Calculated properties

Compound, Space group, System, Theory, Bulk modulus [GPa], expt.
CaC2-type LaC₂, -, -, PBEsol, 102, "bulk modulus 76.3 GPa (tetragonal CaC2-type, 300 K, synchrotron powder XRD in diamond anvil cell)"
NiCuAl2, P4/mmm, -, PBEsol, 152, -
SrPd2Si2, I4/mmm, -, PET-OMAD-S (machine-learned potential), 95, -
B2 CoAl, Pm-3m, -, PBEsol, 194, bulk modulus 162 GPa (CsCl type)
Heusler AlPd₂Ti, -, -, PET-OMAD-S (machine-learned potential), 158, -
AlInO₃, R3m, +2.4% biaxial strain in the (0001) plane, PBEsol, 175, -
zinc blende GaP, -, +1.6% biaxial strain in the (001) plane, PBEsol, 79, "unstrained GaP (cubic, F-43m): bulk modulus 89 GPa"
AlWCAs, P3m1, -, PBEsol, 147, -
zinc blende GaAs, -, -, PBEsol, 70, bulk modulus 75 GPa (cubic)
half-Heusler AgMgSb, -, -, PBEsol, 67, -
TiSiC2, P-4m2, -2.4% biaxial strain in the (110) plane, PBEsol, 201, -
B2 ScCu, Pm3̄m, -, PBEsol, 98, -
fcc Li, -, -, vdW-DF2, 15, Li (Im-3m): bulk modulus 11.6 GPa (300 K)
B₂NP, P4̄m2, -, GFN1-xTB (tight binding), 235, -
alpha-alane (AlH₃), -, at 15 GPa, PBEsol, 100, "AlH3 (R-3c) at ambient pressure: bulk modulus 47.9 GPa (298 K, DAC XRD compression)"
Rh₂Lu Laves phase, -, -, PBEsol, 184, -
Al₄Ba, Fmmm, -, PET-OMAD-S (machine-learned potential), 49, -
VTaN, P4/nmm, -, PET-OMAD-S (machine-learned potential), 269, -
PbMg₃Se₄, Pm3̄m, -, PET-OMAD-S (machine-learned potential), 54, -
zinc blende GaN, F4̄3m, -, PET-OMAD-S (machine-learned potential), 180, "GaN (wurtzite, P63mc): bulk modulus 187 GPa (high-pressure X-ray diffraction)"
L12 SnPt₃, Pm3̄m, at 3 GPa, PET-OMAD-S (machine-learned potential), 215, -
bcc Mo, -, -, PBEsol, 282, "bulk modulus 272.5 GPa (298 K, isothermal)"
Pd₄CaSrP₄, Cmmm, -, PBEsol, 123, -
CuAu-ordered AlGaN₂, P4̄m2, +1.6% biaxial strain in the (001) plane, PBEsol, 184, -